Computed values

Q: What does GGA-PBEsol give for θ-tantalum(III) nitride (-1.5% equibiaxial strain in (0001))?
A: The perpendicular strain ε⊥ along the (0001) normal is 0.590 %.

Q: What does GGA-PBE give for PbMgSSe (R3m, No. 160)?
A: The bulk elastic modulus is 57 GPa.

Q: What does GGA-PBEsol give for calcite (calcium carbonate) (at a pressure of 4 GPa) (remark: without LO-TO splitting)?
A: The top zone-centre optical mode is 1455 cm⁻¹.
Measurements on CaCO3 (calcite, R-3c) find a highest zone-centre phonon of 1440 cm⁻¹ (powder, film, micro-Raman).

Task: estimate the DFT-LDA result for Pd9PtFe2 (P4/mmm, No. 123).
Answer: near-Fermi-level density of states (DOS, window half-width ≈ 0.4 eV) 1.122 states/eV per atom, spin polarization near the Fermi level -24.47 % and max. atomic spin moment ms 3.108 μ_B

Q: What does GGA-PBEsol give for GeSn2C3 (C2/m, No. 12)?
A: The formation energy from the elements is 0.87 eV per atom.

Task: estimate the PET-MAD-S 1.6 (machine-learned potential) result for Ge4S7Se (R3m, No. 160).
Answer: wavenumber of the lowest-lying optical phonon at the Brillouin zone centre (negative if imaginary) 82.00 cm⁻¹

Q: What does GGA-PBE give for Ga4InAsSb4 (R3m, No. 160)?
A: The formation energy from the elements is -0.15 eV per atom.

Task: estimate the HSE06@PBE result for thallium indium sulfide-II.
Answer: calculated Eg 1.01 eV
Experimentally, TlInS2 (monoclinic layered, C2/c) has a band gap of 2.23 eV (300 K, optical measurements).

Task: estimate the MACE-MPA-0 (machine-learned potential) result for HfGeSiTe6 (P2, No. 3).
Answer: atomic volume 54.6 Å^3/atom

Task: estimate the r²SCAN result for GeTiO4 (F-43m, No. 216) (lattice fixed to that of GeSiO4).
Answer: calculated direct gap Eg,dir 5.948 eV

Q: What does EAM (force field) give for hcp Ru (P63/mmc) (+1% biaxial strain in the (0001) plane)?
A: The wavenumber of the lowest-lying optical phonon at the Brillouin zone centre (negative if imaginary) is 180.6 cm⁻¹.

Task: estimate the GGA-PBEsol result for GaBaLiF6 (P312, No. 149).
Answer: calculated direct gap Eg,dir 6.116 eV